Crystal & Space group & Case & Functional & Remark & Result & observed \\
\hline
orthorhombic Hf$_3$InTi$_2$ & Cmmm, #65 & - & hybrid DFT (HSE06) & - & calculated band-gap energy 0.00 eV & - \\
cubic I$_6$InLuRb$_2$ & Fm-3m, #225 & - & hybrid DFT (HSE06) & - & calculated band-gap energy 3.14 eV & - \\
monoclinic Hf$_2$S$_6$Sn & C2/m, #12 & - & vdW-DF3-opt1 & - & calculated band-gap energy 0.53 eV & - \\
trigonal Mg$_2$S$_3$TeZn$_2$ & P3m1, #156 & - & PET-MAD-S 1.6 (machine-learned potential) & - & E$_{form}$ -1.12 eV atom⁻¹ & - \\
tetragonal Ag$_2$BaSi$_2$ & I4/mmm, #139 & -2% biaxial strain in the (110) plane & DFT (r2SCAN) & - & cell volume per atom 21.3 Å3/atom & - \\
monoclinic ordered Si$_{0.5}$Ge$_{0.5}$O$_2$ & Cc, #9 & +1.6% biaxial strain in the (001) plane, other dimensions held & DFT (PBEsol) & - & static relative permittivity 4.6 & - \\
CsCl-type CaPd & Pm-3m, #221 & - & hybrid DFT (HSE06) & - & DOS near E$_F$ (about ±0.4 eV) 0.265 states/eV per atom & - \\
cubic HfV$_4$W & F-43m, #216 & - & DFT (r2SCAN) & - & DOS near E$_F$ (about ±0.2 eV) 1.580 states/eV per atom & - \\
tetragonal InY$_3$ & P4/mmm, #123 & - & DFT (PBEsol) & - & cell volume per atom 28.6 Å3/atom & - \\
tetragonal AlAuSe$_2$ & I-42d, #122 & - & GW (G0W0@HSE06) & - & calculated smallest direct gap 1.386 eV & - \\
cubic AlCoMn$_2$ & F-43m, #216 & -0.5% uniaxial strain along [001] & WC & - & net magnetization 1.86 μ_B/atom & unstrained AlCoMn2 (F-43m): saturation moment per atom 0.515 μB (polycrystal, 5 K, SQUID VSM magnetisation) \\
Ba2Sc2O5 & C2/m & - & DFT (PBEsol) & - & θ$_D$ from the mean sound velocity 388.0 K & - \\
tetragonal AuCaSiZn$_2$ & I4mm, #107 & -3.6% uniaxial strain along [100] & HISS & - & wavenumber of the lowest-lying optical phonon at the Brillouin zone centre (negative if imaginary) 96.16 cm-1 & - \\
LaNbO4 & I41/a & -3% uniaxial strain along [001] & SOGGA & - & strain energy 5.571 meV per atom; uniaxial stress (tension positive) -4.130 GPa & - \\
Cs₃KRb₂Au₃I₃ & Cm & - & DFT (PBEsol) & - & Hill-averaged shear modulus G$_H$ 4.76 GPa; VRH Young's modulus 12.40 GPa; polycrystalline Poisson's ratio ν (Hill average) 0.302; longitudinal sound speed in the polycrystalline material 1.889 km/s; polycrystalline shear wave velocity 1.006 km/s & - \\
monoclinic AsLa$_6$PSe$_4$ & C2/m, #12 & - & DFT (r2SCAN) & - & E$_{form}$ -2.16 eV atom⁻¹ & - \\
rhombohedral Br$_2$KLi$_4$N & R-3m, #166 & - & hybrid DFT (HSE06) & - & E$_{form}$ -1.04 eV atom⁻¹ & - \\
H & P63/mmc & at 1 GPa & HSE06+D3 & without LO-TO splitting & top zone-centre optical mode 4396 cm-1 & - \\
cubic GaNbO$_4$ & F-43m, #216 & - & hybrid DFT (HSE06) & - & calculated smallest direct gap 6.591 eV & - \\
Mg2SnZn2O5 & R3m & - & hybrid DFT (HSE06) & - & E$_{form}$ -1.78 eV atom⁻¹ & - \\
orthorhombic InN$_4$ScY$_2$ & Cmmm, #65 & +2.4% biaxial strain in the (001) plane & PBE0 & - & calculated smallest direct gap 2.440 eV & - \\
hexagonal NbSe$_2$Te$_2$W & P-6m2, #187 & - & hybrid DFT (HSE06) & doubtful: it includes the strain energy of another functional's geometry & E$_{form}$ -0.51 eV atom⁻¹ & - \\
Sr2TiPtO6 & I4/m & - & DFT (PBEsol) & doubtful & static relative permittivity 31.4 & - \\
trigonal CF$_2$N$_2$Sr$_2$ & P-3m1, #164 & -0.5% uniaxial strain along [1-100] & HISS & - & calculated smallest direct gap 5.591 eV; strain energy 0.097 meV per atom; uniaxial stress (tension positive) -0.369 GPa & - \\